DFT results

crystal & space group & system & method & remark & result & experimental value \\
\hline
ScNi & Pm$\bar{3}$m, No. 221 & - & r2SCAN & - & energy of formation -0.5 eV per atom & formation enthalpy = -89.4 kJ/mol (powder, direct synthesis calorimetry) \\
Ta$_4$W$_2$C$_5$ & C2/m, No. 12 & - & r2SCAN & - & theoretical band gap 0.0 eV & - \\
CaCo7Al16O32 & P-43m & - & r2SCAN+U & - & energy of formation -2.9 eV per atom & - \\
Zn$_3$Ni$_2$F$_{14}$ & R$\bar{3}$, No. 148 & - & r2SCAN+rVV10 & - & energy of formation -2.1 eV per atom & - \\
LiSiSe$_2$ & P2/c, No. 13 & - & r2SCAN+rVV10 & - & volume 22 Å³ per atom & - \\
Zr3Re5Os & R-3 & (01-12) surface & r2SCAN & - & surface energy 3.0 J/m² & - \\
pyrochlore Bi$_2$Ir$_2$O$_7$ & - & - & r2SCAN & - & net moment 0.0 μB per atom & - \\
RbMg2AsI2 & P-4m2 & - & r2SCAN+rVV10 & - & volume 35 Å³ per atom & - \\
Pt$_3$Zn & R$\bar{3}$m, No. 166 & - & r2SCAN & - & energy of formation -0.3 eV per atom & - \\
(301)-oriented Ba$_3$SiO$_5$ surface & I4/mcm, No. 140 & - & r2SCAN & may be polar & surface energy 0.9 J/m² & - \\
chalcopyrite CuGaTe$_2$ & - & - & HSE06+D3 & - & theoretical band gap 1.6 eV & band gap = 1.24 eV (chalcopyrite, direct) \\
SrLuMgGa$_2$S$_6$F & P312, No. 149 & - & r2SCAN+rVV10 & - & energy of formation -1.8 eV per atom & - \\